PET-OMat-S+D3(BJ) (machine-learned potential) predicts that 2H-WS₂ (+3.6% [112̄0]/[11̄00] shear strain) has an elastic strain energy of 6.698 meV atom⁻¹ and a τ_shear of 3.372 GPa.
When unstrained Ba3NiNb2O9 (P-3m1) is measured, the ordered moment is 1.81 μB (for Ni, 2 K, neutron powder diffraction). BEEF-vdW gives Ba₃NiNb₂O₉ (#164) (-2.25% strain along the [112̄0] axis, no transverse cell relaxation) a largest local spin magnetic moment μ_spin of 1.583 μ_B.
rVV10 gives C4Cl3CoO4Pb (R3) (on the lattice of C4Cl3CoO4Sn) (remark: without LO-TO splitting) a highest phonon wavenumber at q = 0 (without LO–TO splitting) of 2082 cm-1.
DFT (r2SCAN) predicts that Pt8Ge (I4/mmm) (on the lattice of Ru8Ge) has an electronic DOS in a window of about ±0.2 eV centered on the Fermi energy of 0.831 states/eV per atom.
HSE06@PBE predicts that CsGeI₂Br (#47) has a computed direct gap Eg,dir of 2.403 eV.
DFT (r2SCAN) gives Mn₁₄CrCo (#123) an electronic DOS in a window of about ±0.4 eV centered on the Fermi energy of 1.331 states/eV per atom.
optB86b-vdW gives TiSi₃O₈ (#10) (under biaxial strain of +1.5% in the (001) plane) a hole effective mass (harmonic mean over directions) of 1.528 m_e.
WC gives stannite-type Cu₂ZnGeS₄ (remark: doubtful: it includes the strain energy of another functional's geometry) a formation energy of -0.45 eV atom⁻¹.